DFT results

At the WC level, PbSiGe2 (P3m1) shows an average DOS within approximately ±0.4 eV of the Fermi level of 0.179 states/eV per atom.

According to PBEsol, In3Ga4N2As5 (R3m) has an average DOS within approximately ±0.4 eV of the Fermi level of 0.103 states/eV per atom.

At the PBEsol level, AgAlTe2 (silver aluminum telluride) (Pm) (+3% uniaxial strain along [100], other dimensions held) (remark: doubtful: the average over energy may be far from the value at the Fermi level itself, and can even change the other way) shows an average DOS within approximately ±0.4 eV of the Fermi level of 0.479 states/eV per atom.

At the PBE level, ZrTiN2 (C2) shows an average DOS within approximately ±0.4 eV of the Fermi level of 0.399 states/eV per atom.

At the r²SCAN level, HfTiV2O8 (P2) shows an average DOS within approximately ±0.4 eV of the Fermi level of 0.258 states/eV per atom, a spin polarisation of the electronic states near the Fermi level of 99.94 % and a highest spin magnetic moment among all atomic sites of 1.092 Bohr magnetons.

According to PBE, HfZr6TiN8 (P2/m) (+1.5% uniaxial strain along [010]) has an average DOS within approximately ±0.4 eV of the Fermi level of 0.344 states/eV per atom.

At the vdW-DF level, Ge3Si5C5Sn3 (P3m1) (+2% uniaxial strain along [1-100]) shows an average DOS within approximately ±0.4 eV of the Fermi level of 0.137 states/eV per atom.

According to r²SCAN, Hf6O (P-31c) (+1% biaxial strain in the (0001) plane) has an average DOS within approximately ±0.4 eV of the Fermi level of 0.513 states/eV per atom, a strain energy of 3.348 meV/atom and an average of the two in-plane principal stresses (tension taken as positive) of 2.723 GPa.

According to LDA, NbWTi2O8 (Immm) has an average DOS within approximately ±0.4 eV of the Fermi level of 0.495 states/eV per atom.

At the r²SCAN level, ScFe6Ge6 (P6/mmm) (spins alternating (0001) planes) shows an average DOS within approximately ±0.4 eV of the Fermi level of 0.419 states/eV per atom, a highest spin magnetic moment among all atomic sites of 2.494 Bohr magnetons and an E − E_FM (reference started ferromagnetic) of -20.88 meV per Fe atom. Experimentally, ScFe6Ge6 (P6/mmm) has an ordered moment of 1.52 μB (for Fe, 2 K, powder neutron diffraction).

According to PBEsol, W4AlS8 (F-43m) has an average DOS within approximately ±0.4 eV of the Fermi level of 0.508 states/eV per atom.

According to PBE, W5GeSi9 (Fmm2) (-2.4% uniaxial strain along [010], other dimensions held) (remark: doubtful: the average over energy may be far from the value at the Fermi level itself, and can even change the other way) has an average DOS within approximately ±0.4 eV of the Fermi level of 0.148 states/eV per atom.

At the WC level, Th5Sb3 (P63/mcm) (at 8 GPa) shows an average DOS within approximately ±0.4 eV of the Fermi level of 1.071 states/eV per atom.

At the LDA level, ZrHf7Si8 (Pmmm) (at 16 GPa) shows an average DOS within approximately ±0.4 eV of the Fermi level of 0.415 states/eV per atom.

According to TPSS, Hf4Co7Ge6 (Im-3m) (+4.5% shear strain between [110] and [001]) has an average DOS within approximately ±0.4 eV of the Fermi level of 0.462 states/eV per atom, a strain energy of 11.64 meV/atom and a shearing stress (τ) of 5.982 GPa.

According to rVV10, WTa3Se4Te4 (P3m1) (+1.5% uniaxial strain along [0001]) (remark: doubtful) has an average DOS within approximately ±0.4 eV of the Fermi level of 0.603 states/eV per atom.